Computed values

Compound & Symmetry & Case & Method & Bulk modulus [GPa] & measured \\
\hline
MgO2Zn & P-4m2 & under biaxial strain of -1% in the (100) plane & DFT-PBEsol & 138 & - \\
CdMg3Te4 & Cm & - & DFT-PBEsol & 38 & - \\
galena (PbS) & Fm-3m & - & DFT-PBEsol & 60 & bulk modulus = 59.3 GPa (galena) \\
Ni3CdN & Pm-3m & - & PET-OMat-S (machine-learned potential) & 183 & - \\
Ir2PtRh & P4mm & - & DFT-PBEsol & 334 & - \\
C2NbZr & P4/mmm & - & DFT-PBEsol & 276 & - \\
MgPb2S2Se & P-3m1 & - & PET-OMAD-S (machine-learned potential) & 58 & - \\
CuMgPdSn & F-43m & - & PET-OMAD-S (machine-learned potential) & 105 & - \\
α-scandium & - & - & PET-MAD-S 1.6 (machine-learned potential) & 48 & bulk modulus = 56.6 GPa (CRC Handbook value) \\
Mo2RuCu & P4mm & - & DFT-PBEsol & 264 & - \\
Au3CuSc4 & Im-3m & - & PET-MAD-S 1.6 (machine-learned potential) & 99 & - \\
NbAsP & Cm & - & DFT-PBEsol & 152 & - \\